Computed values

formula; space group; system; theory; remark; result; experimental value
zinc-blende indium monophosphide; F-43m; (110)-oriented surface, 4.2 Å thin film; PET-OMat-S (machine-learned potential); -; γ_surf 0.47 J/m2; surface energy 0.86 J/m² (single crystal, (110) face, indentation bend fracture)
GaInN2; I-42d; -; HSE06@PBE; -; computed E_g 1.27 eV; In0.5Ga0.5N (alloy, wurtzite, P63mc): band gap 1.75 eV (film, 295 K, optical absorption)
Ge6S2SeTe3; P1; substitutional P on the S site (PS) (site 1 of 2), 1 of 4 replaced; DFT (r2SCAN); doubtful: it includes the strain energy of another functional's geometry; ΔE_sub 0.80 eV; -
CGe7; P3m1; (11-20)-oriented surface, 9.5 Å thin film; DFT (PBEsol); -; "mean nearest-neighbor separation 2.270 Å; separation of the film's two opposite outermost atomic planes 8.658 Å; closest atom–atom distance 1.880 Å"; -